DFT results

cubic In3GaSb4 (#215) / PBEsol / bulk elastic modulus: 46 GPa
zinc-blende CdTe (F-43m) / PET-MAD-S 1.6 (machine-learned potential) / bulk elastic modulus: 37 GPa [experimental value: bulk modulus = 42.4 GPa (zincblende)]
Pd3PtGeSi3 (Pm) / PET-MAD-S 1.6 (machine-learned potential) / bulk elastic modulus: 147 GPa
orthorhombic CoNiB2 (#31) / PBEsol / bulk elastic modulus: 304 GPa
orthorhombic ZrV2Si6 (#21) / MACE-MPA-0 (machine-learned potential) / bulk elastic modulus: 170 GPa
cubic Zn3CdSe4 (#215) / Stillinger-Weber (force field) / bulk elastic modulus: 67 GPa
orthorhombic Al3AsPSb (#20) / PET-OMat-S (machine-learned potential) / bulk elastic modulus: 64 GPa
rhombohedral scandium orthoaluminate (ScAlO3) (#148) / MACE-MPA-0 (machine-learned potential) / bulk elastic modulus: 196 GPa [experimental value: ScAlO3 (orthorhombic perovskite, Pnma): bulk modulus = 218 GPa (298 K)]
TaWCN (Pmm2) / PBE / bulk elastic modulus: 352 GPa
InGaAl2As2Sb2 (Pm) / PBE / bulk elastic modulus: 49 GPa
tetragonal AlIn3 (#139) / r2SCAN / bulk elastic modulus: 47 GPa
monoclinic ScVB2 (#11) / PET-OMat-S (machine-learned potential) / bulk elastic modulus: 166 GPa
rhombohedral Ba3Mg2ZnB3O9F3 (#146) / SevenNet-l3i5 (machine-learned potential) / bulk elastic modulus: 79 GPa
rhombohedral K2AlBZrO6 (#160) / PBE / bulk elastic modulus: 59 GPa
Ga3P2N (Cmc21) / PBEsol / bulk elastic modulus: 109 GPa
trigonal magnesium tin nitride (MgSnN2) (#156) / PBEsol / bulk elastic modulus: 123 GPa
tetragonal YIrCoSi2 (#119) / PET-OMat-S (machine-learned potential) / bulk elastic modulus: 158 GPa
monoclinic Zr2GeSi3O12 (#3) / PBEsol / bulk elastic modulus: 43 GPa
monoclinic Pt3PdSi4 (#11) / SevenNet-0 (machine-learned potential) / bulk elastic modulus: 155 GPa
CuGaS2 (Pmn21) / PET-MAD-S 1.6 (machine-learned potential) / bulk elastic modulus: 74 GPa [experimental value: CuGaS2 (chalcopyrite, I-42d): bulk modulus = 94 GPa]
monoclinic ZrTiSeS5 (#6) / PET-OMAD-S+D3(BJ) (machine-learned potential) / bulk elastic modulus: 50 GPa
In3GaPSb2As (Pmm2) / PET-OMAD-S (machine-learned potential) / bulk elastic modulus: 50 GPa
rhombohedral magnesium zirconium trioxide (MgZrO3) (#148) / PBE / bulk elastic modulus: 144 GPa
monoclinic InGaAl2Sb3As (#6) / PBEsol / bulk elastic modulus: 52 GPa
TiVO4 (P-421m) / PBEsol / bulk elastic modulus: 234 GPa
monoclinic Al4N3F3 (#5) / PBE / bulk elastic modulus: 139 GPa
rhombohedral GaVC2 (#160) / PET-OMat-S (machine-learned potential) / bulk elastic modulus: 155 GPa
InGaO3 (R3c) / MACE-MPA-0+D3(BJ) (machine-learned potential) / bulk elastic modulus: 171 GPa
monoclinic Ni2GeSi (#11) / PET-OMat-S (machine-learned potential) / bulk elastic modulus: 146 GPa
orthorhombic Ag12AlSiSb2 (#42) / PET-MAD-S 1.6 (machine-learned potential) / bulk elastic modulus: 89 GPa
cubic barium tin oxide (#221) / LDA / bulk elastic modulus: 167 GPa [experimental value: bulk modulus = 178 GPa (cubic perovskite, powder, high-pressure x-ray diffraction)]
monoclinic As4S3Se3 (#8) / PET-OMat-S+D3(BJ) (machine-learned potential) / bulk elastic modulus: 30 GPa